{"compound": "Hf2O6Ti", "space_group": "Immm", "method": "PBE0", "calculated band-gap energy [eV]": 4.03}
{"compound": "BTO", "space_group": "Amm2", "method": "PW91", "mean atomic volume [Å³/atom]": 13.4, "experimental value": "volume = 12.87 Å³/atom (diffraction)"}
{"compound": "Ge2O8SiSn", "space_group": "Pmmm", "method": "PBE0@PBE", "calculated band-gap energy [eV]": 3.90}
{"compound": "Ir3O8W", "space_group": "R-3", "system": "(0001) biaxial strain, ε = +1.2%", "method": "PBE", "electronic DOS in a window of about ±0.4 eV centered on the Fermi energy [states/eV per atom]": 0.302}
{"compound": "AgAu", "space_group": "Pm", "method": "MACE-MPA-0 (machine-learned potential)", "mean atomic volume [Å³/atom]": 18.0}
{"compound": "GaS", "system": "sheet, +1.5% uniaxial strain in its plane, at right angles to a shortest lattice vector, other dimensions held", "method": "WC", "calculated minimum direct energy gap [eV]": 2.619}
{"compound": "BaCl2", "space_group": "Pnma", "system": "-2.25% biaxial strain in the (100) plane, other dimensions held", "method": "PBEsol", "average nearest-neighbor distance [Å]": 3.028, "shortest Cl–neighbor distance in the first coordination shell [Å]": 2.965, "distance from chlorine to the furthest atom in its first coordination sphere [Å]": 3.745}
{"compound": "Ni3Pd2RuSi3", "space_group": "Amm2", "method": "SevenNet-l3i5 (machine-learned potential)", "remark": "without LO-TO splitting", "highest-frequency Γ mode without LO–TO splitting [1/cm]": 386}